First-principles data

r2SCAN+U gives Mg14MnFeO16 (Pmmm) an average volume per atom of 10 A^3/atom.

r2SCAN+U predicts that tetragonal Fr2NpO4 (I4/mmm, #139) has an average volume per atom of 21 A^3/atom.

DFT-r2SCAN gives monoclinic RbBa2OsO6 (P21/c, #14) an average volume per atom of 17 A^3/atom.

DFT-r2SCAN gives tetragonal HfNi3Pt4 (I4/mmm, #139) an average volume per atom of 14 A^3/atom.

DFT-r2SCAN gives monoclinic Sc3CBr3 (P21/m, #11) an average volume per atom of 21 A^3/atom.

DFT-r2SCAN gives trigonal KY(SO4)2 (potassium yttrium sulfate) (P-3, #147) an average volume per atom of 16 A^3/atom.

DFT-r2SCAN gives Sc7Te (Cmcm) an average volume per atom of 24 A^3/atom.

DFT-r2SCAN predicts that orthorhombic Ti2TaNb2B6 (Cmmm, #65) has an average volume per atom of 10 A^3/atom.

r2SCAN+rVV10 predicts that Bi2TeSeCl2 (P3m1) has an average volume per atom of 31 A^3/atom.

DFT-r2SCAN gives monoclinic Zn2Se3O8 (C2/c, #15) an average volume per atom of 15 A^3/atom.

DFT-r2SCAN gives CsVN2 (Fd-3m) an average volume per atom of 18 A^3/atom.

r2SCAN+rVV10 predicts that hexagonal Na3La5Cl18 (P-6, #174) has an average volume per atom of 25 A^3/atom.

r2SCAN+U predicts that orthorhombic Cu2ZrF8 (I222, #23) has an average volume per atom of 12 A^3/atom.

DFT-r2SCAN gives tetragonal Ba3SrCa2Mo2O12 (P-4m2, #115) an average volume per atom of 15 A^3/atom.

r2SCAN+rVV10 predicts that monoclinic Sr3Sn2As4 (P21/c, #14) has an average volume per atom of 29 A^3/atom.

DFT-r2SCAN gives YbBPO5 (P3221) an average volume per atom of 11 A^3/atom.

r2SCAN+rVV10 gives HfCl4 (C2/c) an average volume per atom of 27 A^3/atom. In the lab, HfCl4 (P2/c) shows a volume of 27.35 Å³/atom (diffraction).

DFT-r2SCAN gives tetragonal ZrRhPtZn (I-4m2, #119) an average volume per atom of 16 A^3/atom.

DFT-r2SCAN gives La5Ni2Au5 (C2/m) an average volume per atom of 25 A^3/atom.

DFT-r2SCAN gives trigonal SrYPt2P2 (P-3m1, #164) an average volume per atom of 20 A^3/atom.

DFT-r2SCAN predicts that monoclinic Sr6Si2O (P21/c, #14) has an average volume per atom of 32 A^3/atom.

r2SCAN+rVV10 gives orthorhombic CsEuSiS4 (P212121, #19) an average volume per atom of 27 A^3/atom. In experiments on CsEuSiS4 (P212121), the volume is 27.14 Å³/atom (diffraction).

r2SCAN+rVV10 gives LuSbI6 (C2) an average volume per atom of 41 A^3/atom.

DFT-r2SCAN predicts that In13Bi3 (Amm2) has an average volume per atom of 28 A^3/atom.

DFT-r2SCAN gives monoclinic LiAcUO5 (C2/c, #15) an average volume per atom of 15 A^3/atom.

DFT-r2SCAN gives orthorhombic La2Ni2Sn3 (Cmcm, #63) an average volume per atom of 23 A^3/atom.

r2SCAN+rVV10 predicts that Tl2CdGeS4 (I-42m) has an average volume per atom of 24 A^3/atom.

r2SCAN+rVV10 gives monoclinic RbTlSiSeS2 (C2/m, #12) an average volume per atom of 29 A^3/atom.

r2SCAN+U gives triclinic KFeAs2O7 (P-1, #2) an average volume per atom of 14 A^3/atom.

DFT-r2SCAN gives monoclinic LaAu2Sn3 (C2/m, #12) an average volume per atom of 25 A^3/atom.

r2SCAN+rVV10 gives gray arsenic an average volume per atom of 22 A^3/atom. When it is measured, the volume is 21.52 Å³/atom (299 K, diffraction).

DFT-r2SCAN predicts that monoclinic Ba6Pd2N (P21/c, #14) has an average volume per atom of 38 A^3/atom.